| Crystal | Space group | Case | Theory | Result | experiment |
|---|---|---|---|---|---|
| TiGe2O6 | P-31m | - | r2SCAN | volume 10 Å³/atom | - |
| Li2WN2 | P6_3/mmc, #194 | - | HSE06 | calculated minimum direct energy gap 2.52 eV | - |
| Tl2CaTe2 | R-3m | temperature: 600, bands: hse06, carriers: holes, doping: 19 | strained cells' stresses (r2SCAN+rVV10) | AMSET input longitudinal modulus 48 GPa | - |
| BaZnF4 | Cmc21 | temperature: 300 | Boltzmann equation in PET-MAD, on a structure that the potential relaxed and DFT didn't | MLIP-predicted mean relative line width of the phonon modes at 300 K from the Peierls-Boltzmann equation 9.70 % | - |
| GeF3 | Pm-3m | - | r2SCAN | rms Fermi velocity 8.31 10⁵ m/s; intraband plasma frequency for a-axis polarisation 4.11 eV; ω_p,b 4.11 eV; c-axis plasma energy ħω_p 4.11 eV | - |
| SrGa2O4 | Pnma, #62 | - | HSE06 | calculated minimum direct energy gap 4.68 eV; calculated E_gap with SO coupling 4.68 eV | SrGa2O4 (phase not stated): optical gap 4.7 eV (optical absorption) |
| Gd2Hf4O11 | Cm, #8 | - | r2SCAN | calculated bandgap 4.7 eV | - |
| SmOs4B4 | P4_2/n, #86 | - | r2SCAN | phonon-limited resistivity at 300 K along the most conductive direction (r2SCAN) 219.55 μΩ·cm | - |
| MgZnSbI | P-3m1, #164 | - | r2SCAN | modulus of rigidity (G) 10 GPa; modulus of elasticity in tension 26 GPa | - |
| K2AuAl3Te6 | Ibam, #72 | - | r2SCAN | ΔE_f -0.7 eV atom⁻¹ | - |
| CaFe2O4-type SrY2O4 | - | - | r2SCAN+rVV10 | volume 14 Å³/atom | volume 14.58 Å³/atom (diffraction) |
| orthorhombic perovskite LaCrO3 | - | temperature: 600 | r2SCAN+U | Γ_4ph/Γ_total of heat-carrying phonons at 600 K (r2SCAN+U, BTE) 11.6 %; r2SCAN+U BTE phonon MFP at 50% thermal conductivity accumulation at 600 K 19.3 nm | - |